DFT results

1. SnGeBi2Te5 [R3m], +1.2% biaxial strain in the (0001) plane: rev-vdW-DF2 lattice parameter a 4.404 angstrom, lattice constant c 53.86 angstrom, ρ 6.869 g/cm^3, average nearest-neighbour interatomic distance 3.042 angstrom, shortest Te–neighbor distance in the first coordination shell 2.897 angstrom, distance from Te to its farthest first-shell neighbor 3.306 angstrom
2. ZrTiSe4, atomically thin sheet, both in-plane lattice constants changed by +0.8%: PBE electronic density of states at the Fermi level N(E_F) 0.094 states/eV per atom, E_strained − E_unstrained 1.081 meV per atom, avg. in-plane σ_2D (tension > 0) 0.553 N/m
3. columbite TiO2, +0.5% (010) biaxial strain: Buckingham (force field) E_strained − E_unstrained 0.597 meV per atom, average in-plane normal stress (+ tensile, − compressive) 1.883 GPa
4. AgLaO2 [R-3m]: SevenNet-0+D3(BJ) (machine-learned potential) (remark: without LO-TO splitting) maximum zone-center phonon frequency (no LO-TO splitting) 397 cm⁻¹
5. MgZn2O3 [Imm2, No. 44]: PBEsol distance from Mg to its farthest first-shell neighbor 1.970 angstrom
6. chalcopyrite ZnSnAs2: PET-OMAD-S (machine-learned potential) atomic volume 25.1 Å³/atom [experiment: volume = 25.04 Å³/atom (diffraction)]
7. NaCl-type BaS: PBEsol static k value 14.4 [experiment: static permittivity = 11.3]
8. GeSi3 [P3m1, No. 156], +1% (10-10) biaxial strain: GFN1-xTB (tight binding) (remark: without LO-TO splitting) maximum zone-center phonon frequency (no LO-TO splitting) 437 cm⁻¹ [experiment: Si0.75Ge0.25 (diamond-type random alloy, Fd-3m): highest zone-centre phonon = 502 cm⁻¹ (film, 300 K, Raman scattering)]
9. In2AlGaSb3As [Cm]: r2SCAN calculated bandgap energy 0.40 eV
10. BiSbS3 [R3m, No. 160], under uniaxial strain of -1.5% in the [1-100] direction: MACE-MPA-0+D3(BJ) (machine-learned potential) E_strained − E_unstrained 0.849 meV per atom, uniaxial stress (tension positive) -0.725 GPa
11. L12 Pd3Fe [Pm-3m, No. 221]: PBE C12 141.2 GPa, C44 93.35 GPa, maximum local spin moment 3.297 Bohr magnetons, Poisson's ratio from the Hill-averaged bulk and shear moduli 0.324, polycrystalline longitudinal sound velocity 4.946 km/s, transverse elastic wave velocity in the polycrystal 2.526 km/s [experiment: C44 = 90 GPa (L12 ordered (Cu3Au type), 80 K), ordered moment = 2.73 μB (ordered AuCu3 type, for Fe)]
12. Sn5Si3 [P3m1, No. 156], +1.5% biaxial (0001) strain at constant perpendicular cell length: LAK electronic density of states near the Fermi level (within about 0.2 eV) 0.097 states/eV per atom
13. Mn3RhN [Pm-3m, No. 221], at 12 gigapascals: r2SCAN electronic density of states near the Fermi level (within about 0.2 eV) 1.212 states/eV per atom
14. Cu2InAlO4 [P-3m1]: r2SCAN+D3(BJ) atomic volume 11.6 Å³/atom
15. Fe5Co4Ni [Cmmm, No. 65], +2.4% (001) biaxial strain: PBEsol electronic density of states near the Fermi level (within about 0.2 eV) 0.988 states/eV per atom, spin polarization ratio near the Fermi energy -72.20 %, maximum local spin moment 2.713 Bohr magnetons, average in-plane normal stress (+ tensile, − compressive) 3.766 GPa
16. ZrNbSe2Te2 [P2/m, No. 10]: PBEsol atomic volume 24.8 Å³/atom
17. SrAs2O6 [P-31m, No. 162], same cell size and shape as CaAs2O6: HSE06@PBE calculated lowest direct bandgap 5.582 eV
18. LiCrOS [P3m1, No. 156]: PBEsol (remark: not the ground state) CBM effective mass 0.75 m_0
19. WTeReSe9 [P3m1]: PET-OMAD-S (machine-learned potential) wavenumber of the lowest-lying optical phonon at the Brillouin zone centre (negative if imaginary) -46.64 cm⁻¹
20. InGa3N4 [Amm2, No. 38]: PBE+D3 ΔE_f -0.37 eV atom⁻¹
21. Ca2CuO2Br2, atomically thin sheet, both in-plane lattice constants changed by +0.8%: LDA electron work function 5.69 eV
22. Mo4SSe3Te4 [P3m1, No. 156], +1.6% (0001) biaxial strain: LDA E_strained − E_unstrained 6.811 meV per atom, average in-plane normal stress (+ tensile, − compressive) 3.019 GPa
23. NbWTe4 [P-6m2]: vdW-DF-cx electronic density of states near the Fermi level (within about 0.2 eV) 0.567 states/eV per atom
24. TaNb2VO10 [Pm], +1.5% uniaxial strain along [100], other dimensions held: r2SCAN+D3(BJ) (remark: doubtful) CBM effective mass 1.48 m_0
25. WGeSi [Cm, No. 8], under uniaxial strain of +1% in the [010] direction: PBEsol electronic density of states near the Fermi level (within about 0.2 eV) 0.156 states/eV per atom, E_strained − E_unstrained 1.785 meV per atom, uniaxial stress (tension positive) 4.141 GPa
26. Zn3SeTe2 [I-4m2, No. 119], under uniaxial strain of +2.4% in the [001] direction: Stillinger-Weber (force field) E_strained − E_unstrained 2.645 meV per atom, uniaxial stress (tension positive) 1.352 GPa
27. Cd2AsCl [P3m1, No. 156], -2.4% (0001) biaxial strain: PW91 average in-plane normal stress (+ tensile, − compressive) -2.007 GPa
28. TiSiC2 [P3m1, No. 156], +2% biaxial (0001) strain at constant perpendicular cell length: r2SCAN static k value 17.8
29. 4H-SiC, +1.5% biaxial (0001) strain at constant perpendicular cell length: GW (G₀W₀@PBE) calculated bandgap energy 3.03 eV [experiment: unstrained SiC (4H, P63mc): band gap = 3.3 eV (approximate)]
30. wurtzite ZnS, B4-type starting model: r2SCAN atomic volume 19.6 Å³/atom [experiment: volume = 19.81 Å³/atom (diffraction)]
31. zincochromite (ZnCr2O4), alternating spin-up and spin-down (001) planes: PBEsol calculated bandgap energy 1.23 eV
32. YPb2TaO6 [Amm2, No. 38], under uniaxial strain of +4.5% in the [010] direction: PBE lattice parameter a 8.018 angstrom, b-axis lattice constant 6.479 angstrom, lattice constant c 6.403 angstrom, ρ 7.790 g/cm^3, average nearest-neighbour interatomic distance 2.072 angstrom, shortest Y–neighbor distance in the first coordination shell 2.218 angstrom